Simulation summary

At the G0W0@r2SCAN level, C₄CdHgN₄S₄ (space group I4̄) (start: r²SCAN) shows a smallest direct quasiparticle gap from G0W0 on top of r2SCAN of 4.67 eV and a minimum direct gap minus fundamental gap from G0W0 on top of r2SCAN of 0.16 eV. Experimentally, it has a band gap of 3.27 eV.
According to G0W0@r2SCAN, HgRb₂Te₂ (space group Cmc2₁) has a smallest direct quasiparticle gap from G0W0 on top of r2SCAN of 1.39 eV and a minimum direct gap minus fundamental gap from G0W0 on top of r2SCAN of 0.00 eV.
According to G0W0@r2SCAN, Cl₃CsSi (space group R3m) has a smallest direct quasiparticle gap from G0W0 on top of r2SCAN of 4.39 eV and a minimum direct gap minus fundamental gap from G0W0 on top of r2SCAN of 0.00 eV.
According to G0W0@r2SCAN, AlO₃Rh (space group P6₃/mmc) has a smallest direct quasiparticle gap from G0W0 on top of r2SCAN of 3.55 eV and a minimum direct gap minus fundamental gap from G0W0 on top of r2SCAN of 0.00 eV.
According to G0W0@r2SCAN, CaRh2O4 (space group P2/m) has a smallest direct quasiparticle gap from G0W0 on top of r2SCAN of 2.76 eV and a minimum direct gap minus fundamental gap from G0W0 on top of r2SCAN of 0.13 eV.
According to G0W0@r2SCAN, antiperovskite ClNa₃O (start: r²SCAN) has a smallest direct quasiparticle gap from G0W0 on top of r2SCAN of 4.86 eV and a minimum direct gap minus fundamental gap from G0W0 on top of r2SCAN of 0.00 eV.
At the G0W0@r2SCAN level, Ge3As2Te6 (space group R-3m) shows a smallest direct quasiparticle gap from G0W0 on top of r2SCAN of 0.29 eV and a minimum direct gap minus fundamental gap from G0W0 on top of r2SCAN of 0.03 eV.
According to G0W0@r2SCAN, F₄LiOTa (space group Pnma) has a smallest direct quasiparticle gap from G0W0 on top of r2SCAN of 7.24 eV and a minimum direct gap minus fundamental gap from G0W0 on top of r2SCAN of 0.00 eV.
According to G0W0@r2SCAN, CaGeO₃ (space group R3̄c) (start: r²SCAN) has a smallest direct quasiparticle gap from G0W0 on top of r2SCAN of 4.48 eV and a minimum direct gap minus fundamental gap from G0W0 on top of r2SCAN of 0.14 eV.
According to G0W0@r2SCAN, Ba2LuNbO6 (space group Fm-3m) has a smallest direct quasiparticle gap from G0W0 on top of r2SCAN of 4.87 eV and a minimum direct gap minus fundamental gap from G0W0 on top of r2SCAN of 0.00 eV.
At the G0W0@r2SCAN level, InAlF4 (space group P4/mmm) (start: r²SCAN) shows a smallest direct quasiparticle gap from G0W0 on top of r2SCAN of 5.74 eV and a minimum direct gap minus fundamental gap from G0W0 on top of r2SCAN of 0.05 eV.
According to G0W0@r2SCAN, Sb2O3 (space group Pccn) (start: r²SCAN) has a smallest direct quasiparticle gap from G0W0 on top of r2SCAN of 3.50 eV and a minimum direct gap minus fundamental gap from G0W0 on top of r2SCAN of 0.00 eV. When Sb2O3 (Pccn) is measured, the optical gap is 3.32 eV (taking the transition as direct, at an unstated temperature, by diffuse reflectance, on a powder).
At the G0W0@r2SCAN level, NaPSn (space group R3m) (start: r²SCAN) shows a smallest direct quasiparticle gap from G0W0 on top of r2SCAN of 1.99 eV and a minimum direct gap minus fundamental gap from G0W0 on top of r2SCAN of 0.75 eV.
According to G0W0@r2SCAN, Al₂As₃In (space group Imm2) has a smallest direct quasiparticle gap from G0W0 on top of r2SCAN of 2.14 eV and a minimum direct gap minus fundamental gap from G0W0 on top of r2SCAN of 0.00 eV.
According to G0W0@r2SCAN, AlCOSc (space group P3m1) (start: r²SCAN) has a smallest direct quasiparticle gap from G0W0 on top of r2SCAN of 3.87 eV and a minimum direct gap minus fundamental gap from G0W0 on top of r2SCAN of 1.43 eV.
At the G0W0@r2SCAN level, Cs₃O₄Rb (space group C2) (start: r²SCAN) shows a smallest direct quasiparticle gap from G0W0 on top of r2SCAN of 4.21 eV and a minimum direct gap minus fundamental gap from G0W0 on top of r2SCAN of 0.00 eV.
According to G0W0@r2SCAN, Hg₃O₄S (space group C2) (start: r²SCAN) has a smallest direct quasiparticle gap from G0W0 on top of r2SCAN of 3.60 eV and a minimum direct gap minus fundamental gap from G0W0 on top of r2SCAN of 0.71 eV.
At the G0W0@r2SCAN level, Br₂Cd₇Te₆ (space group P4̄m2) (start: r²SCAN) shows a smallest direct quasiparticle gap from G0W0 on top of r2SCAN of 1.94 eV and a minimum direct gap minus fundamental gap from G0W0 on top of r2SCAN of 0.00 eV.
At the G0W0@r2SCAN level, K2P3 (space group Fmmm) shows a smallest direct quasiparticle gap from G0W0 on top of r2SCAN of 1.94 eV and a minimum direct gap minus fundamental gap from G0W0 on top of r2SCAN of 0.00 eV.
At the G0W0@r2SCAN level, Ti2O4·3H2O (space group C2) (start: r²SCAN) shows a smallest direct quasiparticle gap from G0W0 on top of r2SCAN of 5.54 eV and a minimum direct gap minus fundamental gap from G0W0 on top of r2SCAN of 0.35 eV.
According to G0W0@r2SCAN, Al₃As₄In (space group P4̄3m) has a smallest direct quasiparticle gap from G0W0 on top of r2SCAN of 2.46 eV and a minimum direct gap minus fundamental gap from G0W0 on top of r2SCAN of 0.03 eV.
At the G0W0@r2SCAN level, ferroelectric LiO₃Ta shows a smallest direct quasiparticle gap from G0W0 on top of r2SCAN of 5.93 eV and a minimum direct gap minus fundamental gap from G0W0 on top of r2SCAN of 0.03 eV. Measurements on it find a smallest direct gap of 4.9 eV (298 K).
According to G0W0@r2SCAN, BF₄In (space group R3m) has a smallest direct quasiparticle gap from G0W0 on top of r2SCAN of 8.01 eV and a minimum direct gap minus fundamental gap from G0W0 on top of r2SCAN of 0.00 eV.
According to G0W0@r2SCAN, 2H-MoTe2 (space group P63/mmc) (start: r²SCAN) has a smallest direct quasiparticle gap from G0W0 on top of r2SCAN of 1.31 eV and a minimum direct gap minus fundamental gap from G0W0 on top of r2SCAN of 0.32 eV. When it is measured, the smallest direct gap is 1.06 eV (spectroscopic ellipsometry).